When Pt4Au [C2/m, no. 12] is calculated with EAM (force field), the volume is 16 Å³/atom.

When Ta2O5 (Amm2) at ambient pressure is measured, the band gap is 4.0 eV (powder, diffuse reflectance). When Ta2O5 [C2/m] (at 12 GPa) is calculated with B1WC, the calculated band gap is 3.5 eV.